Calculations on trigonal Rb₂LiAlF₆ (space group P-3m1) (-3% biaxial strain in the (11-20) plane) with r²SCAN yield an E_strained − E_unstrained of 6.831 meV atom⁻¹ and a mean in-plane stress σ∥ (positive = tensile) of -2.639 GPa.
Calculations on tetragonal CdSnZn₂Te₄ (space group I-4) (+1.5% uniaxial strain along [001], other dimensions held) with r²SCANh yield a theoretical Eg of 1.03 eV.
Calculations on orthorhombic Sr₂IrRhN₂ (space group Pmmm) with PBEsol yield a volume per atom of 18.0 Å³ per atom.
With r²SCAN, we obtain for MnCo2Sn (space group Fm-3m) (+3% biaxial strain in the (001) plane) a lowest optical phonon frequency at Γ (imaginary shown as negative) of 185.9 1/cm.
Calculations on SrMgTaPt2 (space group I-4m2) with HSE06 yield a near-Fermi-level density of states (DOS, window half-width ≈ 0.2 eV) of 0.820 states/eV per atom, an elastic constant C11 of 76.97 GPa, an elastic constant C12 of 139.9 GPa, an elastic constant C13 of 89.93 GPa, an elastic constant C33 of 133.8 GPa and an elastic constant C44 of 33.00 GPa.
Calculations on Bi2P2Te4IBr3 (space group Cm) with PET-OMat-S+D3(BJ) (machine-learned potential) yield a shear modulus (VRH average) of 10.00 GPa, a VRH-averaged elastic modulus E of 25.80 GPa, a maximum zone-centre vibrational frequency of the computational cell of 283.7 1/cm, a mixing enthalpy with respect to Pm BiPTe₂I₂ and Pm BiPTe₂Br₂ of 1.896 meV atom⁻¹ and an isotropic Poisson ratio (VRH) of 0.290.
With optB88-vdW, we obtain for orthorhombic Ba₄P₂O (space group Cmce) (+1% biaxial strain in the (001) plane, other dimensions held) an E_strained − E_unstrained of 1.919 meV atom⁻¹ and a mean in-plane stress σ∥ (positive = tensile) of 0.925 GPa.
Calculations on triclinic K₃Ga₃SeS₂Te₃ (space group P1) with HSE06+D3(BJ) yield a volume per atom of 26.8 Å³ per atom.
Calculations on hexagonal NiSn (space group P6₃/mmc) (+0.75% uniaxial strain along [0001]) with WC (remark: without LO-TO splitting) yield an ω_max(Γ) of 259 1/cm.
With r²SCAN, we obtain for tetragonal copper cadmium germanium selenide (-1.2% biaxial strain in the (001) plane) a volume per atom of 22.9 Å³ per atom.
Calculations on Zn6HfO8 (space group Fm-3m) with MACE-MPA-0 (machine-learned potential) yield a volume per atom of 11.2 Å³ per atom.
Calculations on Ti2VPt (space group P4/mmm) with PBEsol yield a volume per atom of 14.8 Å³ per atom.
Calculations on monoclinic RbSnInBr₄Cl₂ (space group C2) (-1.6% biaxial strain in the (001) plane) with LDA yield a volume per atom of 33.9 Å³ per atom.
Calculations on rhombohedral Hg₂Zn₃STe₄ (space group R3m) with Stillinger-Weber (force field) yield a bulk modulus of 52 GPa.
Calculations on orthorhombic strontium aluminate (SrAl₂O₄) (space group Pnma) (at 2.5 GPa) with PBEsol yield a theoretical minimum vertical band gap of 4.521 eV. In the lab, SrAl2O4 (P21) at ambient pressure shows an optical gap of 6.5 eV (onset of fundamental absorption in VUV spectra).
With PBEsol, we obtain for hexagonal BaAg₂Al₃ (space group P6/mmm) (remark: without LO-TO splitting) an ω_max(Γ) of 300 1/cm.